First-principles data

## Sc2AlN3 [C2/m], (100) surface, 13.8 Å film
DFT (LDA) results
ionisation energy: 4.34 eV

## Ge₂SSe [P2₁/m], 2D sheet, 3 monolayers
HSE06@PBE results
ionisation energy: 5.02 eV
experimental value: Ge2SSe (alloy, Pnma): ionisation energy = 5.6 eV (XPS)

## Mg₄O₅Zn [C2/m], (100) facet, slab thickness = 8.6 Å
DFT-PBEsol results
ionisation energy: 4.37 eV

## MoSeS [C2/m], sheet, 1 layer
HSE06@PBE results
ionisation energy: 5.71 eV

## PtS₂ [P3̄m1], 2D sheet, 1 layer thick
DFT-HSE06 results
ionisation energy: 7.10 eV

## ClK, (001)-oriented slab, ~12 Å thick, outermost K replaced by Na
DFT-HSE06 results
ionisation energy: 7.74 eV

## Ge2STe [R3m], (11-20) surface, 6.0 Å film
HSE06@PBE results
ionisation energy: 5.01 eV

## alpha-cristobalite SiO2 [P43212], (001) surface, 15.5 Å film
HSE06@PBE results
ionisation energy: 9.28 eV
experimental value: SiO2 (amorphous): ionisation energy = 9.4 eV

## marcasite-type P₂Ru, (010) facet, slab thickness = 11.7 Å
HSEsol results
ionisation energy: 5.96 eV

## reidite (ZrSiO4) [I41/a], (001) surface, 7.8 Å film
HSE06@PBE results
ionisation energy: 8.72 eV

## CdSe₂Zn [P3m1], (112̄0) facet, slab thickness = 8.3 Å
DFT-PBE results
ionisation energy: 5.81 eV

## In2AlPSb2 [Cm], (010) surface, 4.4 Å film
PBE+D3(BJ) results
ionisation energy: 5.08 eV